rocksalt BeTe by DFT-HSE06 -> density 6.00 g/cc, energy relative to competing phases 590 meV per atom; vs experimental value: BeTe (zincblende, F-43m): density 5.09 g/cm³ (calculated (X-ray) density)
Li₅Cu₂Ni₃O₁₀ (010) in P-1 by DFT-r2SCAN -> specific surface energy 1.37 J/m2
zincblende GaP in F-43m by DFT-r2SCAN -> formation energy from the elements -0.52 eV per atom; vs experimental value: formation enthalpy -100 kJ/mol (298 K, thermochemical tables)
ZrTe₂ (0001) in P-3m1 by vdW-DF3-opt2 -> specific surface energy 0.22 J/m2
Ag₃Cu₃P₂S₈ in P1, interstitial Zn (Znᵢ) by r²SCAN, against HSE06's band edges -> position of the defect's donor level below E_CBM 1.22 eV, acceptor level above the VBM 1.46 eV, depth of the deepest CTL from the closest band edge 1.11 eV
NiAs₂O₆ in P-31m by a learned potential, on slabs that it relaxed and DFT didn't -> average surface energy of the equilibrium crystal shape from slabs relaxed with a machine-learned potential rather than DFT 1.25 J/m2, area fraction of the dominant facet family in the Wulff shape (MLIP-relaxed slabs, no DFT relaxation) 40 %, flatness of the equilibrium crystal shape from slabs relaxed with a machine-learning potential rather than DFT 1.6, elongation of the equilibrium crystal shape from slabs relaxed with a machine-learned potential rather than DFT 1, Wulff shape sphericity (MLIP-relaxed slabs, no DFT relaxation) 0.92
Sr₅Fe₅O₁₄ (012) in Pmmm by DFT-r2SCAN -> specific surface energy 1.23 J/m2
MgHgZn₂S₄ in I-42m by DFT-HSE06 -> net magnetic moment μ 0.00 μB per atom
SrLaNiTaO₆ (312) in Cm by r²SCAN+U -> specific surface energy 1.30 J/m2
AgCu₂SbSe₄ in I-42m by r²SCAN+rVV10 -> shear modulus 17 GPa, Young modulus 47 GPa
Sc₂TaB₆ in P6/mmm by r²SCAN+rVV10 -> elongation of the crystal's equilibrium form 1.03, degree of flatness of the equilibrium particle shape 1, area fraction of the dominant facet family in the Wulff shape 60 %, surface energy weighted by Wulff facet area fractions 3.28 J/m2, E_form (5 nm NP) -0.733 eV per atom, equilibrium morphology sphericity 0.95
Ba₃Pd₆In₅ in Immm by DFT-r2SCAN -> net magnetic moment μ 0.00 μB per atom
Cu₂CdGeTe₃Se (010) in Cm by DFT-r2SCAN -> r2SCAN E_ads(CH₄, molecular) -0.13 eV
Tl4TeSe5 in P-1 by r²SCAN+rVV10 -> density 7.49 g/cc, energy relative to competing phases 55 meV per atom, E_coh 2.78 eV per atom
LaIrIn₄ in Cmcm by DFT-r2SCAN -> incompressibility 80 GPa
A15 V₃Sb by DFT-r2SCAN -> net magnetic moment μ 0.00 μB per atom
Nb₄Re (01-15) in R-3m by DFT-r2SCAN -> E_vac − EF 4.55 eV
CuTi₁₅S₃₂ in Cm by DFT-r2SCAN -> shear modulus 30 GPa, Young modulus 75 GPa
Sc₄TaN₅ in R-3m by DFT-r2SCAN -> formation energy from the elements -2.01 eV per atom
V₂RhIr₅ (113) in P4/mmm by DFT-r2SCAN -> E_vac − EF 4.94 eV
HfPd (110) in Pm-3m by DFT (LDA) -> specific surface energy 1.73 J/m2
Ca₂Pd₂Bi in Immm by r²SCAN+rVV10 -> incompressibility 70 GPa
Sc₃GeN₂ in P6₃/mmc by r²SCAN+rVV10 -> calculated electronic band gap 0.00 eV
SrAcIn (10-13) in P6₃/mmc by DFT-r2SCAN -> specific surface energy 0.72 J/m2